DFT results

tetragonal Hf3Si2 [P4/mbm, No. 127], biaxially strained by +1% in the (001) plane / PBEsol / density of states within about 0.2 eV of the Fermi level 0.690 states/eV per atom / energy relative to the unstrained cell 2.560 meV/atom / mean in-plane stress, positive in tension 2.448 GPa
hexagonal Ga2PtRhTi2 [P-6m2, No. 187], biaxially strained by +0.8% in the (0001) plane / r2SCAN / strain normal to the (0001) plane -0.735 %
tetragonal SnPb3S4 [P4/mmm, No. 123] / LDA / volume 24.4 Å³/atom
PbCdTe2 [Pmc21] / optB88-vdW (remark: doubtful: it includes the strain energy of another functional's geometry) / formation energy -0.28 eV/atom
monoclinic Zr2Lu2O7 [C2/m, No. 12] / r2SCAN / hole mass (harmonic mean over directions) 2.027 m_e
wurtzite BAs [P63mc] / optB86b-vdW / volume 13.9 Å³/atom [experiment: BAs (F-43m): volume = 13.63 Å³/atom (diffraction)]
rhombohedral LaCaAsTe [R3m, No. 160] / MVS / electron effective mass 0.37 m_e
orthorhombic ordered Ba0.5Sr0.5PbO3 [Imm2, No. 44] / HISS / calculated smallest direct gap 1.230 eV